Computed values

Q: What does GGA-PBE give for a (010)-oriented ordered NbAs0.5P0.5 surface [#7] (t_film = 14.5 Å)?
A: The ionization energy is 4.04 eV.

Task: estimate the GGA-PBE result for a (100)-oriented ordered Zr0.5Ti0.5O2 surface [#12] (t_film = 10.1 Å).
Answer: ionization energy 5.93 eV

Q: What does TPSS give for a (11-20)-oriented SnGe4SeTe4 surface [#160] (t_film = 4.2 Å)?
A: The ionization energy is 4.50 eV.

Q: What does PBE+D3 give for a (0001)-oriented α-quartz beryllium fluoride surface (t_film = 8.8 Å)?
A: The ionization energy is 9.69 eV.

Task: estimate the GGA-PBEsol result for a 2D sheet of ordered Hf0.75Zr0.25S2.
Answer: ionization energy 6.41 eV

Q: What does HSE06@PBE give for a 2D sheet of boron nitride (BN) [#187] (2-layer) (remark: doubtful)?
A: The ionization energy is 6.66 eV.

Q: What does GGA-PBEsol give for the (10-10) surface of wurtzite ZnSe [P63mc] (6.9 Å film)?
A: The ionization energy is 5.68 eV.
In the lab, ZnSe (F-43m) shows an ionisation energy of 6.82 eV (vacuum-cleaved surface).

Q: What does LDA give for the (110) surface of SnGeSe2 [Cmc21] (4.2 Å film)?
A: The ionization energy is 5.81 eV.

Q: What does GGA-PBEsol give for a (11-20)-oriented ordered AlP0.2As0.8 surface [#160] (t_film = 8.0 Å)?
A: The ionization energy is 5.46 eV.

Q: What does r2SCAN+rVV10 give for a 2D sheet of germanium phosphide (GeP) [#12] (2-layer)?
A: The ionization energy is 5.10 eV.

Task: estimate the r²SCAN result for a (001)-oriented CdZnNa4S4 surface [#23] (t_film = 21.8 Å).
Answer: ionization energy 5.05 eV

Q: What does AM05 give for the (11-20) surface of NbSiC2 [R3m] (6.4 Å film)?
A: The ionization energy is 3.88 eV.

Task: estimate the GGA-PBEsol result for the (11-20) facet of gallium(III) telluride (Ga2Te3) [#166] (t_film = 4.1 Å).
Answer: ionization energy 5.41 eV

Q: What does LDA give for the (11-20) facet of zinc germanium nitride (ZnGeN2) [#160] (t_film = 8.1 Å)?
A: The ionization energy is 5.76 eV.

Q: What does GGA-PBEsol give for the (0001) facet of scandium oxide (Sc2O3) [#167] (t_film = 9.4 Å)?
A: The ionization energy is 8.09 eV.

Task: estimate the GGA-PBE result for a (001)-oriented ordered Hf0.5Zr0.5O2 surface [#14] (t_film = 10.8 Å).
Answer: ionization energy 6.50 eV

Q: What does GGA-PBE give for a (100)-oriented Zn2HgSeTe2 surface [#44] (t_film = 6.4 Å)?
A: The ionization energy is 5.13 eV.

Q: What does GGA-PBE give for a (100)-oriented Sc4YN5 surface [#12] (t_film = 18.8 Å)?
A: The ionization energy is 3.81 eV.

Task: estimate the HSE06@PBE result for the (110) surface of zinc-blende GaAs [F-43m] (4.1 Å film).
Answer: ionization energy 5.63 eV
Experimentally, the (110) surface of GaAs (F-43m) has an ionisation energy of 5.5 eV (zinc blende, single crystal, (110) face, cleaved in UHV).

Task: estimate the LDA result for a (10-10)-oriented ordered Sn0.5Ge0.5 surface [#186] (hydrogen-terminated film, 7.5 Å thick).
Answer: ionization energy 4.65 eV

Task: estimate the GGA-PBE result for a (110)-oriented chalcopyrite magnesium silicon nitride surface [#122] (t_film = 9.8 Å).
Answer: ionization energy 5.30 eV

Q: What does PBE0@PBE give for a (11-20)-oriented ZnCdSSe surface [#156] (t_film = 8.2 Å)?
A: The ionization energy is 7.07 eV.

Q: What does HSE06@PBE give for a 2D sheet of HfSSe [#11] (3-layer)?
A: The ionization energy is 6.30 eV.

Task: estimate the GGA-PBEsol result for a 2D sheet of ordered In0.5Ga0.5S [#160] (1 monolayer) (remark: doubtful).
Answer: ionization energy 6.14 eV

Task: estimate the HSE06@PBE result for a (110)-oriented c-boron arsenide surface (t_film = 20.4 Å).
Answer: ionization energy 5.41 eV

Task: estimate the HSEsol result for the (001) surface of monoclinic ZrO2 [P21/c] (10.6 Å film) (remark: doubtful: the cells may differ in a second way, such as a distortion that only some of them made, so their differences needn't come from the stated change).
Answer: ionization energy 8.23 eV

Q: What does HSE06@PBE give for a (001)-oriented rutile tin dioxide surface (t_film = 6.4 Å)?
A: The ionization energy is 8.33 eV.
Measurements on SnO2 (rutile, P42/mnm) find an ionisation energy of 8.5 eV.

Task: estimate the AM05 result for a 2D sheet of zirconium nitride chloride (ZrNCl).
Answer: ionization energy 6.59 eV

Task: estimate the GGA-PBE result for a (11-20)-oriented CuPt-ordered In0.5Al0.5P surface (t_film = 6.1 Å).
Answer: ionization energy 5.45 eV

Q: What does PBEsol+D3(BJ) give for the (010) surface of Cd3SeTe2 [Imm2] (20.2 Å film)?
A: The ionization energy is 5.33 eV.

Q: What does GGA-PBE give for the (110) surface of YPbPS [P4/mmm] (5.8 Å film)?
A: The ionization energy is 3.20 eV.

Q: What does GGA-PBEsol give for a (11-20)-oriented ordered Cd0.5Zn0.5O surface [#156] (t_film = 5.1 Å)?
A: The ionization energy is 5.82 eV.